According to r²SCAN, Ba4Ta2O9 (P63/m) (at 4 GPa) has a volume per atom of 17.0 Å^3/atom. As measured, Ba4Ta2O9 (P63/m) at ambient pressure has a volume of 17.83 Å³/atom (diffraction). At the r2SCAN+D3(BJ)-ATM level, C20H14N2S6 (P2_1/c, No. 14) (pressure: 1.5 GPa) shows a calculated lowest direct band-gap energy E_dir of 0.831 eV. According to GGA-PBEsol, Cs2TlInCl6 (P4/mmm) has a heat of formation of -1.43 eV atom⁻¹. At the PET-OMat-S (machine-learned potential) level, intermetallic FeNi2Ga (P4/mmm, No. 123) shows a volume per atom of 11.7 Å^3/atom. According to MACE-MPA-0 (machine-learned potential), yttrium aluminum oxide (Y6Al2O) (Fm-3m, No. 225) has a heat of formation of -0.83 eV atom⁻¹. At the r²SCAN level, intermetallic Pt12In2AlGa (I4/mmm, No. 139) shows a mean density of states in a window of roughly ±0.4 eV centred on EF of 0.601 states/eV per atom. According to r²SCAN, intermetallic Ti2WAl2 (C2/m, No. 12) (under biaxial strain of -2.4% in the (001) plane) has a first-shell Ti bond distance (max.) of 3.336 angstrom and an out-of-plane strain normal to (001) of 1.630 %. According to LDA, C4H6Cl10Si4 (P-1, No. 2) has a hole effective mass (harmonic mean over directions) of 2.135 m_e. At the SevenNet-0 (machine-learned potential) level, strontium zinc fluoride (SrZn2F6) (C2/m, No. 12) shows a Voigt–Reuss–Hill shear modulus of 20.74 GPa, a modulus of elasticity (Hill average) of 55.61 GPa, a Poisson's ratio (Voigt–Reuss–Hill average) of 0.341, a vL (polycrystal) of 4.637 km/s, a speed of sound (shear waves, polycrystal) of 2.278 km/s and a ΘD (elastic) of 306.5 K. At the r²SCAN level, RbLiMoO4 (P63) (remark: doubtful: the cell is unstable against strain in DFT) shows a bulk modulus B of 28 GPa. At the r2SCAN+D3(BJ) level, C28H26Sn2 (P-1) (remark: doubtful: two programs disagree under rVV10) shows an electron effective mass of 2.35 m_e. According to AM05, Fe3N2 (R-3c) (spins parallel) has a volume per atom of 8.4 Å^3/atom. At the HSE level, strontium zirconium oxide (SrZrO3) (Cmcm, No. 63) shows a lattice parameter along the a axis of 8.170 angstrom, a unit cell dimension b of 8.252 angstrom, a c-axis lattice parameter of 8.229 angstrom, a mass density of 5.431 g/cm^3, an average nearest-neighbour interatomic distance of 2.192 angstrom and a shortest bond length from O to its first coordination sphere of 2.089 angstrom. Experiment gives SrZrO3 (Pnma) a density of 5.45 g/cm³. According to r²SCAN, chalcopyrite LiInSe2 has a volume per atom of 26.3 Å^3/atom. At the LDA level, BaSrHgP2 (Cmc21) shows a heat of formation of -1.04 eV atom⁻¹. At the BEEF-vdW level, magnesium iron tantalum nitride (Mg2FeTaN4) (P2/m, No. 10) (remark: not the ground state; doubtful: it includes the strain energy of another functional's geometry) shows a heat of formation of -0.69 eV atom⁻¹. At the AM05 level, L21 Co2MnGa shows a mean density of states in a window of roughly ±0.2 eV centred on EF of 0.566 states/eV per atom, an average electron speed at the Fermi level of 1.875 10⁵ m/s, a near-EF spin polarization of 74.09 % and a largest single-site spin moment (m_max) of 2.674 μB. When it is measured, the ordered moment is 3 μB (L21, for Mn). According to r²SCAN, lutetium telluride (LuTe) (P-6m2, No. 187) (cell parameters taken from HfTe) has a mean density of states in a window of roughly ±0.2 eV centred on EF of 0.879 states/eV per atom and an average electron speed at the Fermi level of 4.114 10⁵ m/s. At the r²SCAN level, ZnVAlO4 (Imma) (spins ferromagnetic) shows a magnetic moment of 0.29 μB per atom. According to SevenNet-l3i5 (machine-learned potential), rubidium copper indium fluoride (RbCuInF6) (P312, No. 149) has a lowest q = 0 optical phonon frequency ν_opt (minus sign if imaginary) of -113.5 1/cm. At the GGA-PBEsol level, intermetallic PdAuAg2Sn6 (P2, No. 3) shows a heat of formation of -0.10 eV atom⁻¹. At the MN12-SX level, potassium cadmium zinc fluoride (K2CdZnF6) (Fm-3m, No. 225) shows a calculated VBM–CBM gap of 5.36 eV. At the HSE level, ScTiPbN (P-3m1) shows a lowest q = 0 optical phonon frequency ν_opt (minus sign if imaginary) of 44.02 1/cm. At the evGW0@r2SCAN level, gold chloride (AuCl3) (P2_1/c, No. 14) (+2.25% (001) biaxial strain, out-of-plane dimension fixed) shows a calculated lowest direct band-gap energy E_dir of 3.849 eV and a median energy of optical transitions of 9.005 eV.